PdS2Br6 (space group P-1), at 2 GPa by B1WC → computed smallest valence-to-conduction band gap at the same k-point 2.069 eV
MgSnF6 (space group P-31c) by DFT-PBEsol → computed smallest valence-to-conduction band gap at the same k-point 5.158 eV
monoclinic BaGeAs2O8 (space group C2/m) by revTPSS → computed smallest valence-to-conduction band gap at the same k-point 3.385 eV
monoclinic C7H3F2As (space group P2_1/m), at p = 2 GPa by HSE06+D3 → computed smallest valence-to-conduction band gap at the same k-point 3.135 eV
trigonal CaBa2S3 (space group P-3m1) by DFT-HSE06 → computed smallest valence-to-conduction band gap at the same k-point 3.438 eV
monoclinic ordered Mg0.125Zn0.875O (space group Cm), under biaxial strain of +1.6% in the (100) plane by HSE06@PBE → computed smallest valence-to-conduction band gap at the same k-point 2.766 eV
orthorhombic SnRb2Sb2 (space group Ibam) by DFT-HSE06 → computed smallest valence-to-conduction band gap at the same k-point 1.324 eV, arithmetic mean of the Voigt and Reuss shear moduli 6.26 GPa, Hill Young's modulus E_H 16.45 GPa, Poisson's ratio (Voigt–Reuss–Hill average) 0.314, longitudinal wave speed c_L in a polycrystal 2.397 km/s, polycrystalline shear wave velocity 1.248 km/s
orthorhombic CaSO (space group Imm2) by evGW0@r2SCAN → computed smallest valence-to-conduction band gap at the same k-point 4.402 eV
triclinic C20H16Br2 (space group P-1), under biaxial strain of +0.8% in the (001) plane by DSH → computed smallest valence-to-conduction band gap at the same k-point 5.782 eV
orthorhombic CS2 (space group Cmce), at p = 2 GPa by DD-PBE0 → computed smallest valence-to-conduction band gap at the same k-point 4.331 eV
tetragonal ordered In0.75Ga0.25Sb (space group I-42m) by DFT-HSE06 → computed smallest valence-to-conduction band gap at the same k-point 0.320 eV
orthorhombic BiCu2YO2Se2 (space group Cmm2), at p = 10 GPa by DFT-HSE06 → computed smallest valence-to-conduction band gap at the same k-point 2.489 eV
C18H10Cl2O2S2 (space group P-1), at 4 GPa by DD-RSH-CAM → computed smallest valence-to-conduction band gap at the same k-point 2.631 eV [expt.: C18H10Cl2O2S2 (P-1) at ambient pressure: optical gap = 2.08 eV (295 K, optical spectroscopy)]
Be2ZnSe3 (space group Cc) by WC → computed smallest valence-to-conduction band gap at the same k-point 2.806 eV
tetragonal HgNa2GeS4 (space group I-42m) by evGW@r2SCAN → computed smallest valence-to-conduction band gap at the same k-point 3.434 eV
triclinic C28H14Cl2N4 (space group P-1), +2.25% (001) biaxial strain, out-of-plane dimension fixed by HSE06+D3(BJ) (remark: doubtful: the k-mesh, or the interpolation on it, may be too coarse) → computed smallest valence-to-conduction band gap at the same k-point 0.258 eV